Simulation summary

PBEsol run on PbMn3 (space group No. 194) (remark: doubtful) finished: total magnetic moment per atom = 1.19 μ_B/atom
r2SCAN run on VTaN (space group No. 157) finished: cell volume per atom = 11.9 Å^3/atom
DD-r2SCANH run on Bi4O7 (space group No. 2), (100) in-plane biaxial strain of -1.5% finished: theoretical Eg = 2.49 eV; vs measured: unstrained Bi4O7 (P-1): band gap 1.89 eV (optical gap quoted from earlier work)
r2SCAN run on Ti2O (space group No. 63) finished: a = 2.877 Å, length of lattice vector b = 11.24 Å, cell parameter along the c axis = 4.445 Å, mass per unit volume = 5.162 g/cm^3, average nearest-neighbor distance = 2.091 Å; vs measured: Ti2O (hexagonal, P-3m1): density 5 g/cm³ (X-ray density)
r2SCAN run on Mo2Si (space group No. 129), using the Ti2Si cell parameters finished: DOS near EF (about ±0.2 eV) = 0.686 states/eV per atom, ħω_p (directional average) = 4.101 eV, ħω_p,ab = 4.784 eV, ωp ∥ c = 2.165 eV, ρ0λ averaged over transport directions = 12.15 10⁻¹⁶ Ω m², in-plane ρλ product = 9.210 10⁻¹⁶ Ω m²
PET-MAD-S 1.6 (machine-learned potential) run on PbHfGe2O8 (space group No. 47) finished: cell volume per atom = 11.3 Å^3/atom
PBEsol+D3(BJ) run on BiSb3Se2Te4 (space group No. 6) finished: formation energy referenced to the R-3m phases of Sb2SeTe2 and Bi2SeTe2 = 1.858 meV atom⁻¹
vdW-DF3-opt1 run on Mg4Cd2S5Se (space group No. 160) finished: heat of formation = -1.24 eV per atom